Computed values

crystal & space group & functional & remark & result & experimental value \\
\hline
InAlBN3 & P3m1 & HSEsol & - & calculated energy band gap 2.22 eV & - \\
intermetallic ScCu2 & I4/mmm & RPBE & - & density of states within about 0.2 eV of the Fermi energy 0.409 states/eV per atom; mean magnitude of the group velocity on the Fermi surface 4.891 10⁵ m/s & - \\
simple cubic Bi & - & PBE+D4 & - & compression modulus 52 GPa & Bi (R-3m): bulk modulus = 30.8 GPa (295 K, measured on polycrystal) \\
SiGe & P63/mmc & r2SCAN & doubtful: it includes the strain energy of another functional's geometry & relative energy E_rel (reference: I-4m2 structure) 22.93 meV/atom & - \\